Within PET-MAD-S 1.6 (machine-learned potential), AlVO4 (Fd-3m, #227) is found to have a lowest optical phonon frequency at Γ (imaginary shown as negative) of 156.3 cm-1.
stannite Cu2HgGeS4 was studied in r2SCAN, where its unit cell dimension a equals 5.507 Å, its lattice parameter c equals 10.49 Å, its D_calc equals 5.515 g/cm³, its average nearest-neighbour interatomic distance equals 2.304 Å and its average distance between Cu and its 4 nearest neighbours equals 2.299 Å. As measured, it has a = 5.48, c = 10.532 Å (powder X-ray diffraction) and a density of 5.5339 g/cm³ (low-temperature tetragonal, calculated from X-ray cell).
Within MN15-L, Ga2Al2N3As (P3m1, #156) (at 10 GPa) is found to have a DOS near E_F (about ±0.2 eV) of 0.137 states/eV per atom.
Within HSE06, YAgS2 (P3m1, #156) is found to have a calculated minimum direct energy gap of 3.301 eV.
MgZnS2 (R3m) (-3% biaxial strain in the (0001) plane) was studied in r2SCAN, where its elastic strain energy equals 16.84 meV atom⁻¹ and its ⟨σ_∥⟩ (tension positive) equals -4.282 GPa.
Within SOGGA, TiRu3C (Pm-3m) is found to have a calculated E_g of 0.00 eV.
BaCa2Bi2 (P-3m1, #164) was studied in HSE06, where its hole conductivity effective mass (directional harmonic mean) equals 0.335 m_e.
Within optPBE-vdW, KH4WNS4 (I-4, #82) is found to have a heat of formation of -0.65 eV/atom.
Within PBEsol, ZrIn2Zn (I4/mmm, #139) is found to have a compression modulus of 92 GPa.
BTeF (R3m, #160) was studied in PET-MAD-S 1.6+D3(BJ) (machine-learned potential), where its elastic constant C44 equals 8.48 GPa and its ν_H equals 0.216.
TlCoCl3 (P6_3/mmc, #194) (-1.6% biaxial strain in the (10-10) plane) was studied in HSE06, where its total magnetic moment per atom equals 0.60 μ_B/atom.
L12 TaCo3 (+2.4% biaxial strain in the (111) plane) was studied in HSE06, where its calculated E_g equals 0.00 eV.
ordered K0.5Na0.5Mg0.25Zn0.75P (Fmm2, #42) (+1% uniaxial strain along [100]) was studied in PBEsol, where its elastic strain energy equals 0.507 meV atom⁻¹ and its tension-positive uniaxial stress equals 0.761 GPa.
Within PET-MAD-S 1.6 (machine-learned potential), RuAuZn2 (Fm-3m, #225) is found to have a VRH shear modulus G of 62.75 GPa, a Hill Young's modulus E_H of 168.1 GPa, an elastic constant C11 of 226.1 GPa, an elastic constant C12 of 149.0 GPa, an elastic constant C44 of 86.98 GPa and a ν_H of 0.340.
Within PBEsol, half-Heusler HfPtPb (F-43m, #216) (remark: doubtful) is found to have a direction-averaged optical dielectric constant of 19.74, an average lattice thermal conductivity at 300 K of 9.293 W m⁻¹ K⁻¹, a mean κ_lat of the monoisotopic crystal at T = 300 K of 9.338 W m⁻¹ K⁻¹ and a static refractive index n(0) averaged over directions of 4.443.
Within r2SCAN, Sr2HFCl2 (P-4m2, #115) is found to have a static k value of 8.4.